Simulation summary

crystal; space group; case; lab value; functional; remark; result
stannite CdCu2SnTe4; -; -; -; hybrid DFT (HSE06); -; theoretical band-gap energy 0.6 eV
orthorhombic ordered Zr0.5Ti0.5O2; No. 65; biaxially strained by -0.8% in the (100) plane; -; DFT-PBEsol; -; V/N 11 Å³/atom
orthorhombic NbSi4Ti3; No. 47; -; -; DFT (r2SCAN); -; near-Fermi-level density of states (DOS, window half-width ≈ 0.2 eV) 0.563 states/eV per atom
ordered W0.5Mo0.5S2; -; ultrathin sheet; -; DFT-PBE; -; electron affinity 5.6 eV
tetragonal BiO6Sr2Ta; No. 87; -; -; DFT (LDA); without LO-TO splitting; highest phonon wavenumber at q = 0 (without LO–TO splitting) 794 cm⁻¹
hexagonal Na2S; No. 194; -; Na2S (Fm-3m): volume = 23.39 Å³/atom (diffraction); PW91; -; V/N 21 Å³/atom
hexagonal GaS; -; biaxially strained by +2% in the (0001) plane; -; PBE+D3(BJ); -; mean in-plane stress (negative in compression) 2.465 GPa
trigonal C2Cs2Pt; No. 164; -; -; HSE06@PBE; -; theoretical band-gap energy 2.1 eV
4H diamond (C); -; -; C (Fd-3m): volume = 5.67 Å³/atom (313 K, diffraction); TPSS; -; V/N 6 Å³/atom
orthorhombic CO6Si2; No. 21; -; -; MACE-MPA-0+D3(BJ) (machine-learned potential); without LO-TO splitting; highest phonon wavenumber at q = 0 (without LO–TO splitting) 1221 cm⁻¹
TlGaAs2; P4/mmm; -; -; SCAN; doubtful: it relaxed to a cell whose proportions differ from the given one's by over 8%; "near-Fermi-level density of states (DOS, window half-width ≈ 0.2 eV) 0.374 states/eV per atom; mean Fermi velocity ⟨vF⟩ 8.748 10⁵ m/s"
monoclinic ordered Sn0.5Ge0.5O2; No. 12; in the unit cell of SnSiO4; -; HSE06@PBE; -; theoretical direct band gap 4.115 eV
rhombohedral C5CrTa4; No. 166; biaxially strained by -1.5% in the (10-10) plane; -; DFT-PBEsol; -; "spin polarisation near the Fermi level 16.61 %; mean in-plane stress (negative in compression) -10.17 GPa"
tetragonal ordered Ba0.5Sr0.5F2; No. 123; biaxially strained by -1% in the (100) plane; -; DFT-PBE; -; "lowest zone-centre optic mode frequency (negative when imaginary) 102.4 cm⁻¹; relative permittivity εr (electronic contribution, averaged over directions) 2.291; directionally averaged long-wavelength refractive index 1.514"
orthorhombic NbO6Pb2Sc; No. 38; biaxially strained by +1% in the (100) plane; -; DFT-PBE; -; "lattice parameter along the a axis 8.055 Å; b 5.948 Å; lattice constant c 6.084 Å; ρ_calc 7.386 g cm⁻³; mean nearest-neighbour distance 2.043 Å; shortest Pb–X distance (X in the first shell) 2.399 Å"
alpha-N4Si3; -; -; a = 7.748 Å (α, X-ray diffraction), density = 3.18 g/cm³ (α hexagonal, theoretical density); DFT-PBEsol; -; "lattice parameter along the a axis 7.771 Å; lattice constant c 5.633 Å; ρ_calc 3.163 g cm⁻³; mean nearest-neighbour distance 1.731 Å; shortest Si–X distance (X in the first shell) 1.726 Å; maximum first-shell bond length around silicon 1.753 Å"
cubic AsTe; No. 225; biaxially strained by +1% in the (001) plane; -; DFT-PBEsol; -; V/N 25 Å³/atom
Ti2MoReSeS7; -; sheet; -; DFT-PBEsol; doubtful; work function Φ 5.8 eV
CoAg; P-6m2; -3% uniaxial strain along [11-20]; -; DFT (r2SCAN); -; "near-Fermi-level density of states (DOS, window half-width ≈ 0.2 eV) 0.477 states/eV per atom; mean Fermi velocity ⟨vF⟩ 5.733 10⁵ m/s; spin polarisation near the Fermi level -46.28 %; maximum atom-resolved spin moment 2.003 μ_B"
Cr3MnSe4; P2/m; +1.2% uniaxial strain along [100]; -; DFT (r2SCAN); -; magnetization M 0.1 Bohr magnetons per atom
Ca2Hg3Sn; R-3m; -; -; SevenNet-0 (machine-learned potential); -; bulk elastic modulus 38 GPa
rhombohedral GeN8Si4Zr; No. 160; -; -; DFT-PBEsol; -; theoretical direct band gap 1.174 eV
tetragonal PbSeSnTe; No. 123; -; -; PET-OMAD-S (machine-learned potential); -; V/N 30 Å³/atom
orthorhombic Ge2NbSc; No. 31; -; -; DFT-PBEsol; doubtful; near-Fermi-level density of states (DOS, window half-width ≈ 0.2 eV) 0.268 states/eV per atom